Calculated properties

ordered Mg0.5Zn0.5O (R-3m, no. 166) / DFT (PBEsol) / formation energy: -2.1 eV per atom
Al2InGaSe6 (R3) / SevenNet-0+D3(BJ) (machine-learned potential) / volume: 22 Å³ per atom
Al3Ni2Pt (Fmm2, no. 42), +2.4% uniaxial strain along [100], other dimensions held / optB88-vdW / density of states within about 0.2 eV of the Fermi level: 0.395 states/eV per atom
cubic perovskite VCaO3, at 3 GPa / r2SCAN meta-GGA (remark: doubtful) / net magnetic moment: 0.2 μB per atom
Sn3SrBa2O9 (P-3m1, no. 164) / DFT-LDA (remark: doubtful: it includes the strain energy of another functional's geometry) / formation energy: -2.5 eV per atom
NbBa2YO6 (P4/mmm, no. 123) / MACE-MPA-0 (machine-learned potential) / volume: 16 Å³ per atom [experiment: NbBa2YO6 (Fm-3m): volume 14.99 Å³/atom (diffraction)]
InBC (P-6m2, no. 187) / DFT (PBE) / density: 6.103 g/cm³ / mean distance to the nearest neighbour: 2.047 Å / lattice constant a: 2.851 Å / lattice constant c: 5.321 Å / mean distance from the In site to its 18 nearest neighbours: 3.036 Å
Hf2InKSe6 (Amm2, no. 38), at 4 GPa / PET-OMat-S (machine-learned potential) / volume: 27 Å³ per atom
rock-salt TiN / DFT (PBE) / formation energy: -1.7 eV per atom [experiment: formation enthalpy -336 kJ/mol (NaCl type, 298 K)]
ordered Ge0.375Si0.625 (Pm, no. 6) / optB86b-vdW / volume: 21 Å³ per atom
Mg6InSn (P4/mmm) / DFT-LDA (remark: doubtful: it includes the strain energy of another functional's geometry) / formation energy: -0.1 eV per atom
Na (Im-3m) / DFT (PBEsol) / density of states within about 0.2 eV of the Fermi level: 0.434 states/eV per atom / mean Fermi velocity: 11.18 10⁵ m/s
ZrSi7C5Ge3 (Pm, no. 6) / PET-OMat-S (machine-learned potential) / bulk modulus: 125 GPa
TaBaO3 (Pm-3m, no. 221) / optB88-vdW / density of states within about 0.2 eV of the Fermi level: 0.241 states/eV per atom / shear modulus (Hill average): 101.3 GPa / Young's modulus (Hill average): 256.6 GPa / elastic constant C11: 356.1 GPa / elastic constant C12: 97.12 GPa / elastic constant C44: 85.87 GPa
ordered Sn0.2Si0.8C (R3m, no. 160), +1% biaxial strain in the (10-10) plane / PET-OMat-S (machine-learned potential) / energy relative to the unstrained cell: 3.107 meV/atom / mean in-plane stress, positive in tension: 4.298 GPa
LuLaO3 (P3m1, no. 156), +1.5% biaxial strain in the (0001) plane / PW91 / volume: 15 Å³ per atom
ordered InP0.5As0.5 (R3m, no. 160), -2.4% biaxial strain in the (0001) plane / PW91 (remark: doubtful: it includes the strain energy of another functional's geometry) / energy relative to the unstrained cell: 9.994 meV/atom
Ge2HfSnO6 (P4/m, no. 83) / MACE-MPA-0 (machine-learned potential) / elastic constant C44: 63.27 GPa / Poisson's ratio (Hill average): 0.304 / longitudinal speed of sound in a polycrystal: 6.039 km/s / transverse speed of sound in a polycrystal: 3.203 km/s / elastic Debye temperature: 454.9 K
MoTi3Si4 (Pmmm, no. 47) / LDA+SOC / density of states within about 0.2 eV of the Fermi level: 0.638 states/eV per atom
Pb5S2Se3 (R-3m) / PET-OMat-S (machine-learned potential) / bulk modulus: 47 GPa
Sc2Ge2Te5 (P-3m1), -1% biaxial strain in the (0001) plane / DFT-LDA / volume: 27 Å³ per atom
InMn3C (Pm-3m, no. 221), no spin / DFT (PBEsol) / density of states within about 0.4 eV of the Fermi level: 1.632 states/eV per atom / energy relative to the ferromagnetic start: 171.4 meV per Mn atom
InAgPBr (I2_12_12_1, no. 24), at 2 GPa / DFT (PBEsol) / longest distance from P to its first shell of neighbours: 2.445 Å / change in volume: -4.920 %
AlFe2B2 MAB phase, -0.8% biaxial strain in the (001) plane / DFT (PBE) / density of states within about 0.2 eV of the Fermi level: 0.370 states/eV per atom / spin polarisation near the Fermi level: -2.01 % / largest spin moment on one atom: 1.375 μB / energy relative to the unstrained cell: 1.594 meV/atom / mean in-plane stress, positive in tension: -3.627 GPa [experiment: unstrained AlFe2B2 (Cmmm): ordered moment 1.19 μB (powder, for Fe, 2 K, saturation magnetization per Fe atom)]